Crystal; Symmetry; System; Functional; Remark; Result; measured
CdI2-type titanium dichloride; -; -; r²SCAN; -; enthalpy of formation -1.80 eV/atom; formation enthalpy -1.775 eV/atom (298 K)
hcp hafnium; No. 194; -; rVV10; -; "speed of sound for longitudinal waves 3.78 km s⁻¹; transverse sound velocity vt 2.08 km s⁻¹; θ_Debye 243 K"; longitudinal speed of sound 3671 m/s, transverse speed of sound 2000 m/s (hcp), Debye temperature 252.15 K
scheelite-type zirconium germanate; -; -; HSE06; -; "isotropic modulus of rigidity 99.1 GPa; Young's modulus (isotropic average) 260 GPa; isotropic transverse contraction ratio 0.312; elastic constant C11 430 GPa; elastic constant C12 182 GPa; elastic constant C13 140 GPa"; -
α-beryllium sulfate; -; -; r2SCAN0; -; calculated minimum direct band gap 10.61 eV; -
hexagonal close-packed zinc; -; -; vdW-DF-cx; without LO-TO splitting; highest-frequency Γ mode without LO–TO splitting 144 cm⁻¹; highest zone-centre phonon 4.57 THz, or 152 cm⁻¹ (hcp, 80 K, Γ3+ mode)
InSb2S4Cl; No. 12; -; r2SCAN, corrected for spin-orbit coupling; -; enthalpy of formation -0.59 eV/atom; -
cubic silicon hexaboride; -; -; PBE+D3; D3 may have made this false; unit-cell parameter a 4.101 Å; a = 4.13 Å (diffraction)
aluminum oxychloride (AlOCl); No. 59; -; LDA; -; volume 14.2 Å^3/atom; volume 16.71 Å³/atom (diffraction)
filled skutterudite CeFe4P12; Im-3; on the r2SCAN structure; B3LYP; -; calculated band-gap energy 1.53 eV; band gap 0.1 eV (filled skutterudite, NMR)
SnCs2P2Se6; No. 14; -; revPBE; it relaxed far from the starting structure; volume 40.3 Å^3/atom; volume 32.97 Å³/atom (293 K, diffraction)
NaAsSe2; No. 61; -; rVV10; -; "unit-cell parameter a 5.896 Å; lattice parameter b 24.253 Å; c 11.858 Å"; a = 5.83, b = 24.27, c = 11.82 Å (diffraction, on the paper's own axes)
KAsSe2; Cc; -; revPBE+D3; -; "unit-cell parameter a 7.652 Å; lattice parameter b 10.229 Å; c 12.576 Å; β 108.73 deg"; -
chalcopyrite copper gallium telluride; No. 122; -; OFR2; -; "elastic constant C33 81.0 GPa; elastic constant C44 36.8 GPa; elastic constant C66 37.3 GPa"; -
α-Sn; Fd-3m; on the r2SCAN structure; mTASK; -; calculated band-gap energy 0.00 eV; band gap 0 eV (at an unstated temperature)
rock salt rubidium iodide; -; -; revPBE; -; ε∞ 2.53; electronic permittivity 2.6
hexagonal close-packed thulium; -; -; RPBE; -; K0 42 GPa; bulk modulus 44.4 GPa (300 K)